Simulation summary

A neutral vacant Ti site (VTi) in a sheet of TiGeTe4 (36-atom cell) was studied in GGA-PBEsol, where its vacuum work function equals 4.62 eV. The (110) surface of CaPtZn3 in Cmcm (5.1 Å film) was studied in HSE, where its vacuum work function equals 3.81 eV. The (100) facet of RuCoNiAl in I-4m2, tetragonal (3.6 Å film) was studied in r²SCAN (remark: doubtful), where its vacuum work function equals 4.50 eV. Within GGA-PBEsol, the (110) facet of ScHfIrCu in F-43m, cubic (4.5 Å film) is found to have a vacuum work function of 3.66 eV. The (100) facet of Ta2Si (ditantalum silicide) in Pnma, orthorhombic (16.8 Å film) was studied in MS-PBEl, where its vacuum work function equals 3.58 eV. The (110) facet of Ir2PtNiAl4 in P4mm, tetragonal (6.2 Å film) was studied in GGA-PBEsol, where its vacuum work function equals 5.02 eV. The (100) facet of PbSnS2 in Pmmn, orthorhombic (6.2 Å film) was studied in r²SCAN (remark: doubtful), where its vacuum work function equals 3.97 eV. Measurements on Sn0.5Pb0.5S (alloy, orthorhombic layered (SnS type), Pnma) find a work function of 4.2 eV (film, (100) face, UPS). The (11-20) facet of BaSrMgPd in R3m, rhombohedral (9.1 Å film) was studied in GGA-PBEsol, where its vacuum work function equals 2.82 eV. Within HSEsol, the (100) facet of WFe2Ni in I-4m2, tetragonal (3.6 Å film) is found to have a vacuum work function of 4.52 eV. A 2D sheet of Hf2TaS3Te3 in Cm, monoclinic (1 layer) was studied in HSE03 (remark: doubtful), where its vacuum work function equals 4.68 eV. The (11-20) facet of BaRh2Zn in R-3m, rhombohedral (6.6 Å film) was studied in r²SCAN, where its vacuum work function equals 3.32 eV. Within HSE, a (110)-oriented film of Y3Pt2Ni (about 12 Å thick ({110} on the underlying cubic axes), with Ir for the outermost Pt) is found to have a vacuum work function of 3.34 eV. Within HSE, a (100) film of YNiSiN (about 7 Å thick (on the ordered crystal's own axes), with Fe for the outermost Ni) (remark: doubtful) is found to have a vacuum work function of 3.67 eV. Within LDA, the (110) facet of Mg2NbPd3 in P4/mmm, tetragonal (8.2 Å film) is found to have a vacuum work function of 4.43 eV. The (100) facet of Sc4TiSb5 in I4/mmm, tetragonal (8.1 Å film) was studied in r²SCAN, where its vacuum work function equals 4.14 eV. Within optB88-vdW, the (11-20) facet of AuSnAs in P3m1, trigonal (7.8 Å film) is found to have a vacuum work function of 4.78 eV.